{"formula": "tetragonal BiPb", "sg": "P4/mmm, No. 123", "case": "(110) biaxial strain, ε = -3%", "xc": "PBEsol", "V/N [Å^3/atom]": 30.3}
{"formula": "tetragonal Sr₂SbF", "sg": "P4/mmm, No. 123", "xc": "RPBE", "V/N [Å^3/atom]": 30.8}
{"formula": "monoclinic CdPTe₃", "sg": "C2/m, No. 12", "xc": "PBE+D3(BJ)", "average electron effective mass [mₑ]": 0.33}
{"formula": "cubic Ta₄GeC₃", "sg": "P4̄3m, No. 215", "xc": "PBE", "remark": "doubtful: it includes the strain energy of another functional's geometry", "ΔHf [eV/atom]": 0.12}
{"formula": "AlSb", "sg": "F-43m", "xc": "SCAN", "remark": "without LO-TO splitting", "highest Γ-point phonon frequency [cm⁻¹]": 320, "measured": "highest zone-centre phonon = 319 cm⁻¹ (infrared reststrahlen reflectivity)"}
{"formula": "ZnAl2S4", "sg": "Fd-3m", "case": "+0.8% uniaxial strain along [110]", "xc": "PET-OMat-S (machine-learned potential)", "E_strained − E_unstrained [meV/atom]": 0.394, "applied uniaxial stress (σ > 0 for tension) [GPa]": 0.899}
{"formula": "trigonal Si₆C₅Ge", "sg": "P3m1, No. 156", "xc": "LDA", "remark": "doubtful", "density of states within about 0.4 eV of the Fermi energy [states/eV per atom]": 0.142}
{"formula": "hexagonal Ru₉Re", "sg": "P6̄m2, No. 187", "xc": "LDA", "V/N [Å^3/atom]": 13.2}
{"formula": "gamma′-Fe₄C", "case": "uniaxially strained by +2.4% along [110], zero transverse strain", "xc": "PET-OMat-S (machine-learned potential)", "E_strained − E_unstrained [meV/atom]": 4.483, "applied uniaxial stress (σ > 0 for tension) [GPa]": 5.517}
{"formula": "zinc-blende AlAs", "sg": "F4̄3m, No. 216", "case": "(001) biaxial strain, ε = -0.5%", "xc": "GW (G₀W₀@PBE)", "theoretical direct gap Eg,dir [eV]": 2.502, "measured": "unstrained AlAs (F-43m): smallest direct gap = 3.02 eV (at room temperature)"}
{"formula": "wurtzite SiC", "case": "hexagonal wurtzite as starting point", "xc": "PET-OMAD-S (machine-learned potential)", "C44 [GPa]": 155.6, "E − E(P63mc) [meV/atom]": 3.81}
{"formula": "orthorhombic Sn₂Cu₃Ni₃", "sg": "Pmm2, No. 25", "case": "(100) biaxial strain, ε = +1%", "xc": "r2SCAN", "distance from nickel to the furthest atom in its first coordination sphere [angstrom]": 2.759, "strain along the (100) plane normal [%]": -0.897}